Formula, Space group, Functional, Remark, Result, measured
tetragonal AlTl₃, No. 123, r²SCAN, doubtful, mean Fermi velocity 8.778 10⁵ m/s, -
diamond cubic Si, Fd-3m, MACE-MPA-0 (machine-learned potential), -, shear modulus (Hill average) 49.17 GPa; Young's modulus (Hill average) 124.0 GPa; elastic constant C11 127.3 GPa; elastic constant C12 65.88 GPa; elastic constant C44 67.38 GPa; Poisson's ratio (Hill average) 0.261, "shear modulus = 66.5 GPa, Young's modulus = 160 GPa (300 K, nominal value), C11 = 166 GPa (diamond, ultrasonic wave propagation), C12 = 63.9 GPa (diamond, 300 K), C44 = 79.5 GPa (diamond cubic, single crystal, 300 K, picosecond acoustics phonon imaging), Poisson's ratio = 0.23 (polycrystal)"